DFT results

formula, symmetry, case, functional, remark, result, experiment
CdSeMoO6, -, "atomically thin sheet, biaxial in-plane strain ε = +1%", revTPSS, -, CBM depth below vacuum 5.0 eV, -
rhombohedral ZnHg7Se3Te5, "R3m, rhombohedral", +0.75% (0001) biaxial strain, Stillinger-Weber (force field), -, strain energy per atom 0.839 meV atom⁻¹; mean in-plane stress σ_∥ (positive = tensile) 0.579 GPa, -
rhombohedral VAlO3, "R3c, rhombohedral", -, PET-OMat-S (machine-learned potential), -, softest optical mode frequency at q = 0 (negative if unstable) 233.9 cm⁻¹, -
AlP, P63/mmc, -, PBE0, -, calculated band-gap energy 1.8 eV, "AlP (zincblende, F-43m): band gap = 2.41 eV (298 K, indirect)"
ScBiTe3, -, atomically thin sheet, PBE, -, mean nearest-neighbour distance 2.982 Å; vertical height h between the lowest and highest atoms 7.209 Å; unit-cell parameter a 4.298 Å; mean bond length between the Sc site and its 6 nearest neighbours 2.980 Å, -
orthorhombic GeSi2O6, "C222, orthorhombic", +0.5% [001] uniaxial strain, PBE, doubtful, direction-averaged hole mass m_h (harmonic mean) 2.992 m₀, -
InAlSb2, R3m, on the lattice of GaAlSb2, PET-OMAD-S (machine-learned potential), -, second-order elastic constant C44 18.37 GPa; Poisson's ratio (Voigt–Reuss–Hill average) 0.355; longitudinal acoustic velocity (polycrystalline average) 4.189 km s⁻¹; aggregate shear-wave velocity V_S 1.986 km s⁻¹; Debye temperature derived from elastic moduli 216.9 K, -
hexagonal W3NbS8, "P-6m2, hexagonal", -, GFN1-xTB (tight binding), -, softest optical mode frequency at q = 0 (negative if unstable) 12.89 cm⁻¹, -
LaLuO3, P21/m, -, PBE, doubtful, direction-averaged hole mass m_h (harmonic mean) 5.234 m₀, -
Fe6CuSn4, R-3m, at 20 GPa, LDA, -, electronic DOS in a window of about ±0.4 eV centered on the Fermi energy 0.801 states/eV per atom; spin polarization near the Fermi level -40.68 %; maximum site-projected spin moment 1.670 μB, -
ordered PbS0.5Se0.5, -, atomically thin sheet, PBE, doubtful, VBM depth below vacuum 4.6 eV, -
auricupride (Cu3Au), -, +1.6% (001) biaxial strain, PBEsol, doubtful, mean Fermi speed 8.254 10⁵ m/s, -
rhombohedral Ni4Sb3S5, "R3, rhombohedral", in the unit cell of Ni4As3S5, LDA, -, electronic DOS in a window of about ±0.4 eV centered on the Fermi energy 0.499 states/eV per atom, -
hexagonal ordered Hf0.5Zr0.5N, "P-6m2, hexagonal", -, WC, -, electronic DOS in a window of about ±0.2 eV centered on the Fermi energy 0.254 states/eV per atom, -
rhombohedral AgYOSe, "R3m, rhombohedral", -, PBE, -, electronic DOS in a window of about ±0.2 eV centered on the Fermi energy 0.015 states/eV per atom, -
HfTiV2O8, Pm, +2.4% biaxial strain in the (010) plane, PBEsol, -, volume 17 Å³ per atom, -
cubic scandium mononitride (ScN), "Fm-3m, cubic", in the unit cell of InN, SevenNet-l3i5 (machine-learned potential), -, K_0 107 GPa, "ScN (Fm-3m): bulk modulus = 221 GPa (powder, synchrotron XRD in a diamond anvil cell to 53.9 GPa)"
InAlPSb, P3m1, -, PBE+D3(BJ), -, softest optical mode frequency at q = 0 (negative if unstable) 45.79 cm⁻¹, -
aluminium nitride (AlN), -, "atomically thin sheet, biaxial in-plane strain ε = -0.8%", PBE, -, calculated band-gap energy 3.0 eV, -
orthorhombic TiNbGe2, "Pmmm, orthorhombic", -, PET-OMat-S (machine-learned potential), -, Debye temperature derived from elastic moduli 345.1 K, -
NbSnSe2Te2, P-6m2, at 3 GPa, r2SCAN, -, electronic DOS in a window of about ±0.2 eV centered on the Fermi energy 0.454 states/eV per atom, -
trigonal Mg2HgSeTe2, "P3m1, trigonal", +2.4% (0001) biaxial strain, PET-OMAD-S+D3(BJ) (machine-learned potential), -, volume 31 Å³ per atom, -
orthorhombic Al6Zn3Nb4Si3, "Pmm2, orthorhombic", +2% (010) biaxial strain, PBEsol, -, distance from Zn to its farthest first-shell neighbor 2.943 Å; ε_⊥ (normal to the (010) plane) -1.524 %, -
trigonal ordered Ga0.5Al0.5Sb, "P3m1, trigonal", -, GW (G0W0 from PBE), -, calculated band-gap energy 0.7 eV, -